According to r2SCAN+rVV10, Mg2Al2Se5 (R-3m) has a G-modulus of 23 GPa and an E of 58 GPa. According to DFT-r2SCAN, KSc4SbAs2Te2 (R-3m) has a specific surface energy of the easiest face in its most favourable termination of 0.52 J m-2 and a work function Φ for the most stable facet and termination of 1.32 eV. According to DFT-r2SCAN, Ti3GeO8 (P-4m2, no. 115) has a G-modulus of 59 GPa and an E of 160 GPa. According to DFT-r2SCAN, BiInO4 (bismuth indium oxide) (P-42_1m, no. 113) has an atomic volume of 13.4 Å³/atom. At the r2SCAN+U level, Mg7NiO8 (magnesium nickel oxide) (P4/mmm, no. 123) shows an elongation of the equilibrium morphology of 1, a flatness of the minimum-surface-energy crystal shape of 1.03, a largest {hkl} Wulff area fraction of 66 %, a weighted surface energy of the Wulff shape of 1.09 J m-2, a formation energy of a 5 nm nanoparticle of -2.732 eV atom⁻¹ and a sphericity of the equilibrium crystal shape of 0.81. At the r2SCAN+rVV10 level, Sn2WO5 (tin tungsten oxide) (P2_1/c, no. 14) shows an atomic volume of 16.4 Å³/atom. According to DD-r2SCANH with spin-orbit coupling, CuBe3AlO5 (copper beryllium aluminum oxide) (R3m, no. 160) has a DD-r²SCANH Eg(min. direct) − Eg(fundamental) of 0.05 eV. According to DFT-r2SCAN, the (331) surface of Ta-Nb-W compound TaNbW2 (Fm-3m, no. 225) has an E_surf of 3.22 J m-2. According to DFT-r2SCAN, Sn15MoGe16Si32 (P-4, no. 81) has a G-modulus of 49 GPa and an E of 121 GPa. At the DFT-HSE06 level, KS9 (potassium sulfide) (C2/c, no. 15) shows a calculated E_gap of 2.75 eV. At the r2SCAN+rVV10 level, Bi3NbO5Cl4 (P21/m) shows an atomic volume of 18.8 Å³/atom. According to r2SCAN+rVV10 (on a learned potential's structures, which DFT didn't relax again where its forces were small, with any size correction from that potential's own relaxations), PrIF2 (R-3m, no. 166) has a migration energy for vacancy-mediated F diffusion along the most favorable pathway of 0.32 eV. At the DFT-r2SCAN level, the (110) surface of Ca-Pd-Hg compound Ca2Pd9Hg (P4/mmm, no. 123) shows an electron work function of 4.00 eV. According to DFT-HSE06, monoclinic beta-MoO3 has a magnetic moment per atom of 0.00 μB per atom. At the DFT-r2SCAN level, CrTlGeSeS3 (P2_1/m, no. 11) (remark: the magnetic order is undecided) shows a site magnetic moment (max.) of 2.74 μB, a magnetization of 0.22 T and a ferromagnetic stabilization energy relative to the lowest competing magnetic order of 1 meV per magnetic atom. At the DFT-r2SCAN level, Ti6Ge5 (titanium germanide) (Ibam, no. 72) shows an E_f of -0.71 eV atom⁻¹. In the lab, Ti6Ge5 (Ibam) shows a formation enthalpy of -0.727 eV per atom (give or take 0.052, by the third law with an estimated entropy, at 298 K, by Knudsen effusion mass spectrometry).